DFT results

According to HSE06+BSE, tetragonal Au1 O4 P1 (I-4) has a binding energy of the lowest Q = 0 exciton of 1.707 eV and a spectral position of the lowest-energy bright exciton of 2.012 eV.
According to r²SCAN+D3(BJ), β-HgS has a volume of 26 A^3/atom. In the lab, it shows a volume of 25.05 Å³/atom (diffraction).
At the r²SCAN level, tetragonal Ta3HfV2C6 (tantalum hafnium vanadium carbide) (P4mm) shows a theoretical bandgap of 0.0 eV.
According to GGA-PBEsol, orthorhombic Ge5 Si3 W4 (Imm2) (remark: without LO-TO splitting) has a highest Γ-point phonon frequency of 363 cm^-1.